{"compound": "V4GeSiN2", "space_group": "P-6m2", "method": "PBEsol", "elastic constant C33 [GPa]": 343.1, "elastic constant C44 [GPa]": 141.7, "Poisson's ratio (Hill average)": 0.298, "longitudinal speed of sound in a polycrystal [km/s]": 7.506, "transverse speed of sound in a polycrystal [km/s]": 4.027, "elastic Debye temperature [K]": 599.6}
{"compound": "LiTlZrF6", "space_group": "P312", "system": "+3% (0001) biaxial strain, out-of-plane dimension fixed", "method": "HSE06", "calculated band gap [eV]": 6.88}
{"compound": "TiCo2Al2", "space_group": "I4/mmm", "system": "at a pressure of 4 GPa", "method": "PBEsol", "remark": "without LO-TO splitting", "top optical phonon [cm-1]": 347}
{"compound": "Ba2CoZnN", "space_group": "P4/mmm", "method": "PBEsol", "bulk modulus [GPa]": 60}
{"compound": "Al6PAs5", "space_group": "P3m1", "system": "in the Ga6PAs5 lattice", "method": "PBEsol", "calculated smallest direct gap [eV]": 1.747}
{"compound": "BeCdGeSO3", "space_group": "P1", "method": "PBEsol", "static permittivity": 10.1}
{"compound": "SiO2", "space_group": "P-3m1", "method": "r2SCAN+rVV10", "volume [Å³/atom]": 9.3, "measured": "SiO2 (P3121): volume = 12.58 Å³/atom (diffraction)"}
{"compound": "PN2Cl5", "space_group": "P1", "method": "r2SCAN+D3(BJ)", "remark": "without LO-TO splitting", "top optical phonon [cm-1]": 2413}
{"compound": "ordered CdSe0.25S0.75", "space_group": "P-43m", "method": "PET-OMAD-S+D3(BJ) (machine-learned potential)", "volume [Å³/atom]": 24.8}
{"compound": "ordered Ge0.125Si0.875", "space_group": "P-4m2", "system": "+4.5% (001) biaxial strain", "method": "r2SCAN", "energy relative to the unstrained cell [meV/atom]": 42.45, "mean in-plane stress, positive in tension [GPa]": 6.885}
{"compound": "CdS", "space_group": "P63mc", "system": "at 3 GPa", "method": "PBE0", "calculated smallest direct gap [eV]": 2.946, "measured": "CdS (zincblende, F-43m) at ambient pressure: band gap = 2.4 eV (300 K, direct)"}
{"compound": "tetrataenite (NiFe)", "system": "shear strain of +1.2% between the [001] and [100] directions", "method": "r2SCAN+SOC", "calculated band gap [eV]": 0.00}